Calculated properties

formula & symmetry & case & functional & remark & result & expt. \\
\hline
FrPtF6 & R-3m & -1% biaxial strain parallel to (0001) & r²SCAN-L & - & atomic volume 18.2 Å³/atom & - \\
CsKLiP & R3m & - & SCAN+rVV10 & doubtful: it relaxed to a cell whose proportions differ from the given one's by over 8% & atomic volume 34.1 Å³/atom & - \\
Ba2P & I41/amd & - & DFT (r2SCAN) & doubtful & room-temperature resistivity 99.7 μΩ·cm & - \\
BaGa & R-3m & -3% uniaxial strain along [11-20] & DFT-PBEsol & without LO-TO splitting & highest optical phonon frequency at Γ 229 cm^-1 & - \\
CsNa2BiBr6 & R3 & -2.4% biaxial strain in the (0001) plane & DFT (r2SCAN) & - & static dielectric constant 8.0 & - \\
AgKH2 & R3m & - & DFT-PBEsol & - & hole conductivity effective mass (directional harmonic mean) 0.793 m0 & - \\
HfNb3Ga2N2 & P3m1 & - & DFT-PBEsol & - & atomic volume 14.2 Å³/atom & - \\
ZrNi2B2 & I4/mmm & - & DFT-PBEsol & - & atomic volume 10.1 Å³/atom & - \\
MgSiO3 (magnesium metasilicate) & R32 & at 2 GPa & rigid-ion Morse (force field) & - & atomic volume 9.0 Å³/atom & MgSiO3 (Pbca) at ambient pressure: volume = 10.39 Å³/atom (diffraction) \\
AuS2Br & C2221 & - & r²SCAN+D3(BJ) & - & minimum optical phonon frequency ω_min at the Γ point (imaginary modes negative) 36.14 cm^-1 & - \\
PdPtTe2 & Pmmm & - & PET-OMat-S (machine-learned potential) & - & formation energy per atom -0.28 eV atom⁻¹ & - \\
Ir2Cu2Rh & C2/m & - & HSE03 & - & density of states N(E) averaged over approximately EF ± 0.2 eV 0.671 states/eV per atom & - \\
Na3TeO3F3 & R3 & at 6 GPa & MACE-MPA-0+D3(BJ) (machine-learned potential) & - & atomic volume 12.5 Å³/atom & - \\
Ti3N4 (trititanium tetranitride) & R-3m & - & hybrid DFT (HSE06) & - & calculated Eg (direct) 0.551 eV & - \\
Au3B2 & R-3c & fixed Pt3B2 cell & hybrid DFT (HSE06) & - & density of states N(E) averaged over approximately EF ± 0.2 eV 0.268 states/eV per atom & - \\
MgPSe & Pmn21 & - & DFT-PBEsol & - & atomic volume 20.5 Å³/atom & - \\
BaHfV2O8 & P-3m1 & - & DFT (r2SCAN) & - & minimum optical phonon frequency ω_min at the Γ point (imaginary modes negative) 23.99 cm^-1 & - \\
FeIr7 & Fm-3m & at 5 GPa & DFT (LDA) & not the ground state; doubtful & density of states N(E) averaged over approximately EF ± 0.2 eV 1.124 states/eV per atom & - \\
Rb3Li2I5 & Immm & - & r²SCAN+D3(BJ) & - & relative permittivity εr (electronic contribution, averaged over directions) 3.090; n∞ (orientational average) 1.758 & - \\
LiCuF2 & R-3m & - & mBEEF & - & atomic volume 10.7 Å³/atom & - \\
Hf2Mn3Fe & R-3m & uniaxially strained by -1% along [0001] & DFT-PBEsol & without LO-TO splitting & highest optical phonon frequency at Γ 345 cm^-1 & - \\
AgHg2GaSe4 & I-42m & - & hybrid DFT (HSE06) & - & electron band mass 0.05 m0 & - \\
LiAlSe2O8 & C2/m & - & SevenNet-0+D3(BJ) (machine-learned potential) & - & formation energy per atom -1.41 eV atom⁻¹ & - \\
BaMgAsH & P4/nmm & - & PET-MAD-S 1.6 (machine-learned potential) & - & formation energy per atom -0.99 eV atom⁻¹ & - \\